{"formula": "Sn2Pt2S7Se", "sg": "Cm", "case": "-1% uniaxial strain along [010]", "xc": "PBE", "lattice parameter along the a axis [angstrom]": 12.69, "unit-cell parameter b [angstrom]": 7.215, "lattice constant c [angstrom]": 7.446, "theoretical density [g/cc]": 5.541, "average nearest-neighbor distance ⟨d_NN⟩ [angstrom]": 2.444, "smallest first-neighbour distance of tin [angstrom]": 2.578}
{"formula": "WSiC2", "sg": "P3m1", "xc": "PBE", "lattice parameter along the a axis [angstrom]": 3.111, "lattice constant c [angstrom]": 5.621, "theoretical density [g/cc]": 8.314, "average nearest-neighbor distance ⟨d_NN⟩ [angstrom]": 1.942}
{"formula": "trigonal Sn2CuAu", "sg": "No. 164", "xc": "PBEsol", "lattice parameter along the a axis [angstrom]": 4.231, "lattice constant c [angstrom]": 5.234, "theoretical density [g/cc]": 10.19, "average nearest-neighbor distance ⟨d_NN⟩ [angstrom]": 2.667, "smallest first-neighbour distance of tin [angstrom]": 2.718, "longest Sn–neighbour distance in the first coordination sphere [angstrom]": 2.828, "measured": "a = 4.26, c = 5.269 Å (single crystal, X-ray diffraction)"}
{"formula": "La2PdZn", "sg": "P4/mmm", "xc": "PBE", "lattice parameter along the a axis [angstrom]": 3.758, "lattice constant c [angstrom]": 7.312, "theoretical density [g/cc]": 7.229, "average nearest-neighbor distance ⟨d_NN⟩ [angstrom]": 3.210}